| formula | space group | system | functional | remark | calculated minimum direct band gap [eV] | observed |
|---|---|---|---|---|---|---|
| wurtzite boron arsenide | - | (0001)-plane biaxial strain: +2% | TASK | - | 2.043 | unstrained BAs (zinc blende, F-43m): smallest direct gap = 4.12 eV (300 K, spectroscopic ellipsometry) |
| WMoS₄ | #187 | - | GFN1-xTB (tight binding) | doubtful: it relaxed to a cell whose proportions differ from the given one's by over 8% | 1.123 | Mo0.5W0.5S2 (alloy, P63/mmc): smallest direct gap = 1.86 eV (300 K, A exciton transition energy, exciton binding not added) |